ordered Mg0.5Hg0.5Se [I-42d] was studied in DFT (PBEsol), where its volume equals 27.4 Å³/atom. LaCuRhGe2 [I-4m2] was studied in PET-OMAD-S (machine-learned potential), where its volume equals 18.0 Å³/atom. Within PET-MAD-S 1.6 (machine-learned potential), Y8Ti [I4/mmm] is found to have a volume of 31.2 Å³/atom. SrSnS2 [P2_1/m] was studied in DFT (PBEsol), where its volume equals 25.6 Å³/atom. Within r2SCAN meta-GGA, IrRh3Al12 [Imm2] is found to have a volume of 15.2 Å³/atom. CsCl-type TmCd [Pm-3m] was studied in PET-OMat-S (machine-learned potential), where its volume equals 25.3 Å³/atom. In the lab, TmCd (Pm-3m) shows a volume of 24.21 Å³/atom (diffraction). Within SevenNet-0 (machine-learned potential), Hf3Co2Si2Ge [Cmc21] is found to have a volume of 15.5 Å³/atom. Within DFT (PBEsol), Fe3Ni5 [R3m] is found to have a volume of 10.7 Å³/atom. Within MACE-MPA-0 (machine-learned potential), Rb2CdZn2O4 [C2/m] is found to have a volume of 17.0 Å³/atom. Ag3Sn [Imm2] was studied in DFT (PBEsol), where its volume equals 18.3 Å³/atom. In experiments on Ag3Sn (Pmmn), the volume is 18.49 Å³/atom (diffraction). Zn2CdTe3 [Cmc2_1] was studied in r2SCAN+rVV10, where its volume equals 30.1 Å³/atom. Within SOGGA, Hf5ZrGa2O2 [Amm2] is found to have a volume of 15.9 Å³/atom. Within DFT (PBEsol), ZrFe3B2 [P6/mmm] is found to have a volume of 10.3 Å³/atom. Within rVV10, Nb4Te3SeS4 [Pm] is found to have a volume of 22.9 Å³/atom. Within r2SCAN meta-GGA, CdTaCu4 [F-43m] is found to have a volume of 13.7 Å³/atom. Within DFT (PBEsol), BaAg [Pnma] is found to have a volume of 34.1 Å³/atom. Measurements on it find a volume of 35.86 Å³/atom (diffraction). Within DFT (PBEsol), BaSrTe2 [P4/mmm] is found to have a volume of 39.2 Å³/atom. Within DFT (PBEsol), Ti2NbCo [P4/mmm] is found to have a volume of 14.7 Å³/atom. Within DFT (PBEsol), Ca2Ru3O10 [C2/m] is found to have a volume of 12.3 Å³/atom. Au3O2 [R-3m] was studied in DFT (PBEsol), where its volume equals 16.0 Å³/atom. Within r2SCAN+rVV10, BaNiCu2 [R-3m] is found to have a volume of 20.2 Å³/atom. ZrCuAl [P-62m] was studied in PET-OMat-S (machine-learned potential), where its volume equals 16.7 Å³/atom. Within DFT (PBEsol), magnesium acetylide [P4_2/mnm] is found to have a volume of 12.6 Å³/atom. Au2In [I4/mcm] was studied in PET-OMat-S (machine-learned potential), where its volume equals 21.7 Å³/atom. Within r2SCAN meta-GGA, ordered K2.5Li0.5Sb [R-3m] is found to have a volume of 37.6 Å³/atom. NbPt [Pmma] was studied in r2SCAN meta-GGA, where its volume equals 16.2 Å³/atom. Within DFT (PBEsol), CoNi2Al4 [C2/m] is found to have a volume of 12.8 Å³/atom. Within SevenNet-0 (machine-learned potential), CsKLaBiSe4 [P2/m] is found to have a volume of 34.6 Å³/atom. ordered Mg1.5Zn4.5Al [Immm] was studied in DFT (PBEsol), where its volume equals 16.3 Å³/atom. VReMoO8 [P3m1] was studied in rev-vdW-DF2, where its volume equals 15.1 Å³/atom. Within r2SCAN meta-GGA, Zr4GaCo [I422] is found to have a volume of 19.2 Å³/atom. Within r2SCAN meta-GGA, UW3N8 [Pm-3m] is found to have a volume of 10.3 Å³/atom.